HfNbZrTiO8 in I-4, tetragonal was studied in DFT-PBE, where its unit-cell parameter a equals 5.039 angstrom, its c-axis lattice parameter equals 10.51 angstrom, its D_calc equals 6.701 g/cm³, its mean nearest-neighbour distance equals 1.956 angstrom, its shortest bond length from O to its first coordination sphere equals 1.911 angstrom and its maximum first-shell bond length around oxygen equals 2.288 angstrom.
Within DFT-PBE, rock-salt scandium nitride (biaxially strained by +3% in the (111) plane) is found to have a unit-cell parameter a of 4.591 angstrom, a D_calc of 4.053 g/cm³, a mean nearest-neighbour distance of 2.295 angstrom, a shortest bond length from N to its first coordination sphere of 2.295 angstrom, a maximum first-shell bond length around nitrogen of 2.295 angstrom and an ε_zz (z normal to the (111) plane) of -1.241 %. In experiments on unstrained ScN (Fm-3m), a = 4.44 Å (diffraction). In experiments on unstrained ScN (cubic, Fm-3m), the density is 4.21 g/cm³ (theoretical (fully dense) density).
Within DFT-PBEsol, Cu6AlSn in Pmm2 is found to have a unit-cell parameter a of 4.234 angstrom, a lattice parameter b of 5.312 angstrom, a c-axis lattice parameter of 4.587 angstrom, a D_calc of 8.483 g/cm³ and a mean nearest-neighbour distance of 2.557 angstrom.
Sb2O3 (antimony trioxide) in P-3m1, trigonal (3 GPa) was studied in DFT-PBE, where its unit-cell parameter a equals 3.797 angstrom, its c-axis lattice parameter equals 5.666 angstrom, its D_calc equals 6.844 g/cm³, its mean nearest-neighbour distance equals 2.268 angstrom and its mean distance between the antimony site and the 7 closest atoms equals 2.412 angstrom. In the lab, Sb2O3 (phase not stated) at ambient pressure shows a density of 5.5 g/cm³.
Hf2ZrS6 in C2/m (-1.5% biaxial strain in the (001) plane) was studied in PBE+D3(BJ), where its unit-cell parameter a equals 12.90 angstrom, its lattice parameter b equals 3.562 angstrom, its c-axis lattice parameter equals 8.559 angstrom, its D_calc equals 5.571 g/cm³, its mean nearest-neighbour distance equals 2.534 angstrom and its shortest bond length from S to its first coordination sphere equals 2.529 angstrom.
Within DFT-PBE, SrTiO3 (strontium titanate) in R3m, rhombohedral is found to have a unit-cell parameter a of 5.576 angstrom, a c-axis lattice parameter of 6.857 angstrom, a D_calc of 4.951 g/cm³ and a mean nearest-neighbour distance of 2.050 angstrom. As measured, SrTiO3 (tausonite, cubic perovskite, Pm-3m) has a density of 5.12 g/cm³.
Within DFT-r2SCAN, cubic rubidium selenide (2 GPa) is found to have a unit-cell parameter a of 7.780 angstrom, a D_calc of 3.525 g/cm³, a mean nearest-neighbour distance of 3.369 angstrom, a shortest bond length from Rb to its first coordination sphere of 3.369 angstrom, a maximum first-shell bond length around rubidium of 3.369 angstrom and a change in cell volume of -9.816 %. As measured, Rb2Se (Fm-3m) at ambient pressure has a = 8.019 Å (diffraction) and a density of 3.22 g/cm³.
K2NiAs2 in Cmcm, orthorhombic (biaxially strained by -1.2% in the (100) plane) was studied in DFT (LDA), where its unit-cell parameter a equals 6.480 angstrom, its lattice parameter b equals 13.36 angstrom, its c-axis lattice parameter equals 5.547 angstrom, its D_calc equals 3.965 g/cm³, its mean nearest-neighbour distance equals 2.669 angstrom and its shortest bond length from K to its first coordination sphere equals 3.097 angstrom. In experiments on K2NiAs2 (Cmcm), a = 6.606, b = 13.867, c = 5.745 Å (diffraction, on the paper's own axes).
LaYO3 (lanthanum yttrium oxide) in P3m1, trigonal (7.5 GPa) was studied in DFT-PBEsol, where its unit-cell parameter a equals 3.742 angstrom, its c-axis lattice parameter equals 5.722 angstrom, its D_calc equals 6.601 g/cm³, its mean nearest-neighbour distance equals 2.279 angstrom, its shortest bond length from Y to its first coordination sphere equals 2.174 angstrom and its maximum first-shell bond length around yttrium equals 2.207 angstrom.
Within DFT-PBEsol, 413 MAX phase Ti4AlN3 ([0001] axis strained uniaxially by -1.5%) is found to have a unit-cell parameter a of 2.974 angstrom, a c-axis lattice parameter of 22.92 angstrom, a D_calc of 4.926 g/cm³, a mean nearest-neighbour distance of 2.158 angstrom, a shortest bond length from Al to its first coordination sphere of 2.783 angstrom and a maximum first-shell bond length around aluminum of 2.974 angstrom. Experimentally, unstrained Ti4AlN3 (413 MAX phase, P63/mmc) has a density of 4.7 g/cm³. Experimentally, unstrained Ti4AlN3 (P63/mmc) has a = 2.99, c = 23.37 Å.
SiSn in Pmma (-2.4% biaxial strain in the (001) plane) was studied in DFT-PBEsol, where its unit-cell parameter a equals 4.054 angstrom, its lattice parameter b equals 4.147 angstrom, its c-axis lattice parameter equals 6.152 angstrom, its D_calc equals 4.713 g/cm³, its mean nearest-neighbour distance equals 2.482 angstrom and its shortest bond length from Si to its first coordination sphere equals 2.397 angstrom.
Within DFT-PBE, AgSb3 in Pm-3m, cubic is found to have a unit-cell parameter a of 4.679 angstrom, a D_calc of 7.670 g/cm³ and a mean nearest-neighbour distance of 3.309 angstrom.